CaNi5 (space group P6/mmm)
functional: r2SCAN meta-GGA
E<sub>f</sub>: -0.08 eV/atom

simple cubic Sn, non-spin-polarized
functional: r²SCAN+rVV10
E<sub>f</sub>: 0.10 eV/atom
lab value: Sn (grey, Fd-3m): formation enthalpy -2.1 kJ/mol (298 K)

CaCl<sub>2</sub> (space group No. 60)
functional: r2SCAN meta-GGA
E<sub>f</sub>: -2.74 eV/atom
lab value: CaCl2 (hydrophilite, Pnnm): formation enthalpy -795 kJ/mol (298 K)

rock-salt NbC (space group No. 225)
functional: r2SCAN meta-GGA
E<sub>f</sub>: -0.64 eV/atom
lab value: formation enthalpy -139.8 kJ/mol, or -0.7245 eV/atom (NaCl type)

monoclinic NbAlO<sub>4</sub> (space group No. 12)
functional: r2SCAN meta-GGA
E<sub>f</sub>: -3.09 eV/atom

Sc3Ni4Si4 (space group Immm)
functional: r2SCAN meta-GGA
E<sub>f</sub>: -0.86 eV/atom

In<sub>2</sub>SrI<sub>8</sub> (space group No. 12)
functional: r²SCAN+rVV10
E<sub>f</sub>: -0.94 eV/atom

BiTe (space group No. 164)
functional: r²SCAN+rVV10
E<sub>f</sub>: -0.23 eV/atom
lab value: formation enthalpy -34 kJ/mol (298 K, EMF of concentration cells)

Mn7(PO4)6 (space group P-1)
functional: r²SCAN+U
E<sub>f</sub>: -2.37 eV/atom

Ti4Zn2O (space group Fd-3m)
functional: r2SCAN meta-GGA
E<sub>f</sub>: -0.97 eV/atom

V<sub>4</sub>O<sub>5</sub>F<sub>7</sub> (space group No. 1)
functional: r²SCAN+U
E<sub>f</sub>: -2.77 eV/atom

CrVO4-type InPO<sub>4</sub>
functional: r2SCAN meta-GGA
E<sub>f</sub>: -2.25 eV/atom

cubic ZrC
functional: r2SCAN meta-GGA
E<sub>f</sub>: -1.00 eV/atom
lab value: formation enthalpy -44 kcal/mol (NaCl type, 298 K)

CrVO4-type VPO<sub>4</sub> (space group No. 63)
functional: r2SCAN meta-GGA
E<sub>f</sub>: -2.55 eV/atom

IrPdO<sub>4</sub> (space group No. 10)
functional: r2SCAN meta-GGA
E<sub>f</sub>: -0.72 eV/atom

Mg<sub>4</sub>SrGe<sub>3</sub> (space group No. 123)
functional: r2SCAN meta-GGA
E<sub>f</sub>: -0.46 eV/atom

HgSH (space group P21/c)
functional: r²SCAN+D4
E<sub>f</sub>: -0.14 eV/atom

Mn<sub>4</sub>YB<sub>4</sub> (space group No. 13)
functional: r2SCAN meta-GGA
E<sub>f</sub>: -0.37 eV/atom

bcc Co
functional: r2SCAN meta-GGA
E<sub>f</sub>: -0.01 eV/atom
lab value: Co (β, fcc, Fm-3m): formation enthalpy 0.11 kcal/mol (298 K, relative to α hexagonal Co)

V<sub>2</sub>HfO<sub>6</sub> (space group No. 12)
functional: r²SCAN+U
E<sub>f</sub>: -2.89 eV/atom

Ga<sub>3</sub>FeTc<sub>2</sub> (space group No. 123)
functional: r2SCAN meta-GGA
E<sub>f</sub>: -0.03 eV/atom

Fe7Ti3O15 (space group Cc)
functional: r²SCAN+U
E<sub>f</sub>: -2.21 eV/atom

Cd<sub>2</sub>BaCl<sub>6</sub> (space group No. 162)
functional: r2SCAN meta-GGA
E<sub>f</sub>: -1.88 eV/atom

VCrO<sub>3</sub> (space group No. 161)
functional: r²SCAN+U
E<sub>f</sub>: -2.44 eV/atom

ordered Zr<sub>0.5</sub>Ti<sub>0.5</sub>Si (space group No. 31)
functional: r2SCAN meta-GGA
E<sub>f</sub>: -0.87 eV/atom

V<sub>25</sub>O<sub>32</sub> (space group No. 5)
functional: r2SCAN meta-GGA
E<sub>f</sub>: -2.51 eV/atom

BiTlP<sub>2</sub>S<sub>6</sub> (space group No. 4)
functional: r²SCAN+rVV10
E<sub>f</sub>: -0.44 eV/atom

SnPbCa<sub>2</sub>Te<sub>4</sub> (space group No. 166)
functional: r2SCAN meta-GGA
E<sub>f</sub>: -1.12 eV/atom

Ag2In2SeS3 (space group C2)
functional: r²SCAN+rVV10
E<sub>f</sub>: -0.54 eV/atom

As2TeSe2 (space group C2/m)
functional: r²SCAN+rVV10
E<sub>f</sub>: -0.09 eV/atom

Hf<sub>3</sub>SiO<sub>8</sub> (space group No. 215)
functional: r²SCAN0
E<sub>f</sub>: -3.63 eV/atom

Zn3N2 (space group Ia-3)
functional: r²SCANh
E<sub>f</sub>: -0.04 eV/atom
lab value: formation enthalpy -22.2 kJ/mol (cubic D5_3 type, 298 K)